DFT results

With GGA-PBEsol, we obtain for CdAu3Y4 (P4/mmm, no. 123) (remark: without LO-TO splitting) a highest zone-center phonon of 172 cm⁻¹.
With MACE-MPA-0 (machine-learned potential), we obtain for α-Pt2Si (shear strain of +5.4% between the [110] and [001] directions) (remark: doubtful; without LO-TO splitting) a highest zone-center phonon of 332 cm⁻¹.
With GGA-PBEsol, we obtain for SnCuPtMg (F-43m, no. 216) (remark: without LO-TO splitting) a highest zone-center phonon of 253 cm⁻¹.
Calculations on VZrCrRu (P4mm) (on the lattice of TaZrCrRu) with GGA-PBEsol (remark: without LO-TO splitting) yield a highest zone-center phonon of 275 cm⁻¹.
Calculations on In2SrI4 (C2/m, no. 12) (at a pressure of 4 GPa) with r2SCAN meta-GGA (remark: without LO-TO splitting) yield a highest zone-center phonon of 149 cm⁻¹.
With r2SCAN meta-GGA, we obtain for InPt2Al (Pmm2, no. 25) (remark: without LO-TO splitting) a highest zone-center phonon of 312 cm⁻¹.
Calculations on AuKRbAs (Amm2, no. 38) with r2SCAN meta-GGA (remark: without LO-TO splitting) yield a highest zone-center phonon of 208 cm⁻¹.
With GGA-PBEsol, we obtain for β-MnB (remark: without LO-TO splitting) a highest zone-center phonon of 779 cm⁻¹.
Calculations on Zr2PbGeS6Se2 (Cm) (+1% biaxial strain in the (100) plane, other dimensions held) with rVV10 (remark: without LO-TO splitting) yield a highest zone-center phonon of 494 cm⁻¹.
Calculations on Co2B (I4/mcm) with GGA-PBEsol (remark: without LO-TO splitting) yield a highest zone-center phonon of 526 cm⁻¹.
With r2SCAN meta-GGA, we obtain for B19 PtNb (remark: without LO-TO splitting) a highest zone-center phonon of 207 cm⁻¹.
With r2SCAN meta-GGA, we obtain for TiZnF6 (Fm-3m, no. 225) (biaxial ε∥ = -3%, (001) plane) (remark: without LO-TO splitting) a highest zone-center phonon of 743 cm⁻¹.
Calculations on LaSnSbSe6 (P312) with GGA-PBEsol (remark: without LO-TO splitting) yield a highest zone-center phonon of 205 cm⁻¹.
With rVV10, we obtain for dehydroxylated pyrophyllite (Al2Si4O11) (P-1, no. 2) (under biaxial strain of +2.25% in the (001) plane, other dimensions fixed) (remark: without LO-TO splitting) a highest zone-center phonon of 1032 cm⁻¹.
Calculations on Pd2Pt3 (P-3m1, no. 164) (in the unit cell of Pt3Au2) with SevenNet-l3i5 (machine-learned potential) (remark: without LO-TO splitting) yield a highest zone-center phonon of 129 cm⁻¹.
With vdW-DF-C09, we obtain for Y2CuAu (Fm-3m) (remark: without LO-TO splitting) a highest zone-center phonon of 171 cm⁻¹.
With GGA-PBEsol, we obtain for Mg2Pd3Sb (P-3m1) (+1.2% biaxial strain in the (0001) plane) (remark: without LO-TO splitting) a highest zone-center phonon of 266 cm⁻¹.
With GGA-PBEsol, we obtain for AlIn3As4 (P3m1, no. 156) (remark: without LO-TO splitting) a highest zone-center phonon of 344 cm⁻¹.
Calculations on Sc2Te (I4/mmm, no. 139) (biaxial ε∥ = +1.5%, (001) plane) with PET-OMat-S (machine-learned potential) (remark: without LO-TO splitting) yield a highest zone-center phonon of 263 cm⁻¹.
Calculations on ScAsTe (P4/nmm, no. 129) with HSE06 hybrid DFT (remark: without LO-TO splitting) yield a highest zone-center phonon of 217 cm⁻¹.
Calculations on TiZr2S2Se4 (C2/m) (+0.75% biaxial strain in the (010) plane) with GFN1-xTB (tight binding) (remark: doubtful: it relaxed to a cell whose proportions differ from the given one's by over 8%; without LO-TO splitting) yield a highest zone-center phonon of 290 cm⁻¹.
Calculations on AuPt6As (Fm-3m, no. 225) (in the unit cell of Pt6AuSb) with HISS (remark: without LO-TO splitting) yield a highest zone-center phonon of 184 cm⁻¹.
With HSE06+D3, we obtain for LaFBr2 (P63/mmc, no. 194) (in the unit cell of LaFI2) (remark: without LO-TO splitting) a highest zone-center phonon of 266 cm⁻¹.
With MACE-MPA-0 (machine-learned potential), we obtain for Rb2AgInBr4 (P2/m) (remark: without LO-TO splitting) a highest zone-center phonon of 159 cm⁻¹.
With PET-OMat-S (machine-learned potential), we obtain for CuPd2Pt (Cmmm, no. 65) (remark: without LO-TO splitting) a highest zone-center phonon of 233 cm⁻¹.
Calculations on MoCdSr2O6 (I4/m, no. 87) with GGA-PBEsol (remark: without LO-TO splitting) yield a highest zone-center phonon of 790 cm⁻¹.
Calculations on SiGe (P3m1, no. 156) (biaxial ε∥ = +4.5%, (0001) plane) with GFN1-xTB (tight binding) (remark: without LO-TO splitting) yield a highest zone-center phonon of 316 cm⁻¹. When Si0.5Ge0.5 (diamond-type random alloy, Fd-3m) is measured, the highest zone-centre phonon is 490 cm⁻¹ (film, 300 K, Raman scattering).
Calculations on GaInLi2Se4 (I-4, no. 82) (in the unit cell of Li2InGaS4) with HSE06 hybrid DFT (remark: without LO-TO splitting) yield a highest zone-center phonon of 477 cm⁻¹.
Calculations on Sn2FeLiO6 (R3, no. 146) with MACE-MPA-0 (machine-learned potential) (remark: not the ground state; without LO-TO splitting) yield a highest zone-center phonon of 621 cm⁻¹.
Calculations on SnHgAg2S4 (I-42m, no. 121) with GGA-PBEsol (remark: without LO-TO splitting) yield a highest zone-center phonon of 326 cm⁻¹.
With PET-OMat-S (machine-learned potential), we obtain for Fe2Ni (Fd-3m) (remark: without LO-TO splitting) a highest zone-center phonon of 410 cm⁻¹.
Calculations on MgPb2Se2Te (Immm, no. 71) with r2SCAN meta-GGA (remark: without LO-TO splitting) yield a highest zone-center phonon of 175 cm⁻¹.